Q: What does DFT (r2SCAN) give for Sc2InTe (R3m)?
A: The volume is 25.5 Å³/atom.

Q: What does PET-OMat-S (machine-learned potential) give for Cd2Hg3S3Se2 (Imm2)?
A: The volume is 28.1 Å³/atom.

Task: estimate the SevenNet-0 (machine-learned potential) result for Pb2Sb2O7 (C2/m).
Answer: volume 19.1 Å³/atom
Experimentally, Pb2Sb2O7 (Fd-3m) has a volume of 12.78 Å³/atom (diffraction).

Q: What does DFT (r2SCAN) give for TaV2N3 (P63mc)?
A: The volume is 11.4 Å³/atom.

Task: estimate the DFT-PBEsol result for Au2Cu2SnBi (I4mm).
Answer: volume 18.7 Å³/atom

Q: What does MACE-MPA-0 (machine-learned potential) give for Li2InGaO4 (I-4)?
A: The volume is 12.4 Å³/atom.

Task: estimate the B3PW91 result for YAgTe2 (P-3m1).
Answer: volume 29.1 Å³/atom

Task: estimate the HSE12s result for LiInMn2Sn2 (Imma).
Answer: volume 23.3 Å³/atom